Simulation summary

GW (G0W0@PBE) run on La2CuAsS5 in Ima2 finished: calculated E_g (direct) = 2.465 eV
LDA (VWN) run on LaHgO6I in P312, no. 149 finished: calculated E_g (direct) = 1.762 eV
DFT (r2SCAN) run on SiC in Imm2, no. 44, -1.6% biaxial strain in the (100) plane finished: calculated E_g (direct) = 2.013 eV [observed: unstrained SiC (3C, F-43m): smallest direct gap 5.8 eV (X5v-X1c critical point transition, assigned with band calculation, reflectivity)]
DFT (LDA) run on BaF2 in P63/mmc finished: calculated E_g (direct) = 6.009 eV [observed: BaF2 (fluorite, Fm-3m): smallest direct gap 11.0 eV (single crystal, Γ15-Γ1 interband transition, above exciton peak, reflection spectra)]
DFT-PBEsol run on rutile GeO2, +2% uniaxial strain along [110] finished: calculated E_g (direct) = 1.462 eV [observed: unstrained GeO2 (rutile, P42/mnm): band gap 4.68 eV]
DFT (r2SCAN) run on Hg4MgS4Se in R3m finished: calculated E_g (direct) = 0.174 eV
LC-ωPBE run on ZnS in P3m1, no. 156, +5.4% shear strain between [0001] and [1-100] finished: calculated E_g (direct) = 8.288 eV [observed: unstrained ZnS (β, F-43m): band gap 3.66 eV]
DFT (LDA) run on LiO2Cl in Cmcm, at 2 GPa finished: calculated E_g (direct) = 2.894 eV
PBEsol+D3 run on Li2CdGeSe4 in I-42m, no. 121 finished: calculated E_g (direct) = 1.115 eV [observed: Li2CdGeSe4 (Pna21): band gap 2.5 eV (powder, diffuse reflectance)]
DFT-PBEsol run on Al3PSb2 in P3m1 finished: calculated E_g (direct) = 0.311 eV
r2SCANh run on ScAuGe in F-43m, no. 216 finished: calculated E_g (direct) = 1.357 eV
hybrid DFT (HSE06) run on RbNa2SbO4 in I-42m, no. 121 finished: calculated E_g (direct) = 4.498 eV
WC run on ScAlN2 in P-4m2, no. 115 finished: calculated E_g (direct) = 2.840 eV
hybrid DFT (HSE06) run on Rb2HfCl2I4 in C2/m, no. 12, +1% uniaxial strain along [100] finished: calculated E_g (direct) = 3.421 eV
RS-DDH run on LaTe2 in C2/m, no. 12 finished: calculated E_g (direct) = 1.335 eV
HSEsol run on PbCdTe2 in P3m1, no. 156 finished: calculated E_g (direct) = 1.550 eV
SCAN run on InGaPSb in P3m1 (remark: doubtful: the gap is so narrow that the bands may be crossed or inverted) finished: calculated E_g (direct) = 0.137 eV
hybrid DFT (HSE06) run on In2TiCl6 in C2/m finished: calculated E_g (direct) = 2.136 eV
TPSSh run on LiIrSe2 in P-3m1 finished: calculated E_g (direct) = 1.590 eV
HSE06+D3(BJ) run on PN2F5 in P1, no. 1 finished: calculated E_g (direct) = 10.41 eV
v2-sregTM run on MgZn3O4 in I-42m, no. 121, +1% uniaxial strain along [100] finished: calculated E_g (direct) = 1.359 eV [observed: MgZn3O4 (alloy, P63mc): band gap 3.83 eV (film, optical absorption)]
r2SCAN+D3(BJ) run on In3AlS6 in Cm, no. 8, at 2 GPa finished: calculated E_g (direct) = 1.159 eV
M06-SX run on Ba2BN2H in R-3m, no. 166 finished: calculated E_g (direct) = 4.044 eV
HSE06+D3(BJ) run on CdPbSeTe in P3m1, at 3 GPa finished: calculated E_g (direct) = 0.551 eV